intermetallic U₂Pd₂Sn (P4/mbm, No. 127)
functional: PBEsol
mass per unit volume: 12.74 g/cc
avg. NN distance r_NN: 2.818 Å
unit cell dimension a: 7.430 Å
lattice constant c: 3.815 Å
⟨d_NN⟩ (Pd site, 9-fold coordination): 2.896 Å
lab value: a = 7.603 Å (X-ray diffraction)

Te₃P₄ (R3̄m, No. 166)
functional: r²SCAN+D3(BJ)
mass per unit volume: 5.399 g/cc
avg. NN distance r_NN: 2.632 Å
unit cell dimension a: 3.778 Å
lattice constant c: 75.63 Å
mean first-shell distance ⟨R⟩ for the P site: 2.649 Å

Al4N2PSb (Cm)
functional: r²SCAN+rVV10
mass per unit volume: 3.684 g/cc
avg. NN distance r_NN: 2.002 Å
unit cell dimension a: 12.36 Å
b: 3.369 Å
lattice constant c: 6.386 Å
lattice angle β of the conventional cell: 101.9 degrees

Cs₃SbO₄ (Imm2, No. 44)
functional: HSE06
mass per unit volume: 4.451 g/cc
avg. NN distance r_NN: 2.232 Å
unit cell dimension a: 6.722 Å
b: 9.207 Å
lattice constant c: 7.047 Å
⟨d_NN⟩ (Sb site, 4-fold coordination): 1.886 Å

intermetallic PdCu₂Sn₄ (R3̄m, No. 166)
functional: r2SCAN
mass per unit volume: 8.224 g/cc
avg. NN distance r_NN: 2.675 Å
unit cell dimension a: 4.281 Å
lattice constant c: 27.03 Å
⟨d_NN⟩ (Pd site, 8-fold coordination): 2.734 Å

Cu4Al (P213), +2% biaxial strain in the (110) plane
functional: r2SCAN
mass per unit volume: 7.486 g/cc
avg. NN distance r_NN: 2.455 Å
minimum first-shell coordination distance d_min of Al: 2.360 Å
longest center-to-vertex distance in the Al coordination polyhedron: 2.702 Å
relative change in the (110) interplanar spacing: -1.789 %

Al₄AsSb₃ (Pc, No. 7)
functional: HSE06
mass per unit volume: 4.121 g/cc
avg. NN distance r_NN: 2.565 Å
unit cell dimension a: 7.401 Å
b: 8.555 Å
lattice constant c: 7.396 Å
lattice angle β of the conventional cell: 109.4 degrees

intermetallic Fe₂Ni₉Pb (P4/mmm, No. 123)
functional: r2SCAN
mass per unit volume: 10.00 g/cc
avg. NN distance r_NN: 2.477 Å
unit cell dimension a: 3.610 Å
lattice constant c: 10.79 Å
⟨d_NN⟩ (Pb site, 12-fold coordination): 2.658 Å